Simulation summary

DFT-r2SCAN predicts that Ta4W2Ru3 (P-3m1) has a formation energy of -0.2 eV/atom. DFT-PBEsol predicts that gallium phosphide (P4$_2$/mnm) has a cell volume per atom of 21 A^3/atom. When GaP (F-43m) is measured, the volume is 20.24 Å³/atom (diffraction). WC predicts that La2 Mg1 Zn1 (Fm$\bar{3}$m) (remark: without LO-TO splitting) has a highest phonon wavenumber at q = 0 (without LO–TO splitting) of 212 cm⁻¹. MACE-MPA-0 (machine-learned potential) predicts that Al1 In1 O6 Ti1 Zn1 (R3) has a G$_H$ of 59.79 GPa, a Young's modulus (Voigt–Reuss–Hill average) of 156.0 GPa, a c$_{11}$ of 240.7 GPa, a c$_{12}$ of 109.0 GPa, a c$_{13}$ of 65.14 GPa and a c$_{33}$ of 239.5 GPa. DFT-HSE06 gives Te (P3121) a calculated lowest direct bandgap of 0.837 eV. In the lab, it shows a band gap of 0.33 eV (hexagonal). RPA@r2SCAN predicts that As1 Ge1 Ru2 Y1 (I4mm) has a formation energy of -0.8 eV/atom. GFN1-xTB (tight binding) gives titanium diselenide (Pbcn) (remark: doubtful: it relaxed to a cell whose proportions differ from the given one's by over 8%) a density of states N(E) averaged over approximately E$_F$ ± 0.4 eV of 1.708 states/eV per atom. AM05 gives As1 Ge2 P1 Ru4 Sr2 (Amm2) (under biaxial strain of +1% in the (100) plane) a density of states N(E) averaged over approximately E$_F$ ± 0.2 eV of 0.448 states/eV per atom, a strain energy of 2.183 meV/atom and a mean in-plane stress σ$_∥$ (positive = tensile) of 1.944 GPa. PET-OMat-S (machine-learned potential) predicts that Al5 P3 Sb2 (I$\bar{4}$m2) (remark: without LO-TO splitting) has a highest phonon wavenumber at q = 0 (without LO–TO splitting) of 413 cm⁻¹. WC gives C1 N1 (Pnnm) (under biaxial strain of +0.8% in the (010) plane) a calculated electronic band gap of 3.8 eV. rVV10 gives S7 Se1 Ti2 W2 (P3m1) (under biaxial strain of +1.5% in the (0001) plane) a density of states N(E) averaged over approximately E$_F$ ± 0.4 eV of 0.322 states/eV per atom, a strain energy of 6.063 meV/atom and a mean in-plane stress σ$_∥$ (positive = tensile) of 3.216 GPa. PET-OMAD-S (machine-learned potential) gives Ag2 Ga1 In1 Se1 Te3 (P1) a cell volume per atom of 30 A^3/atom.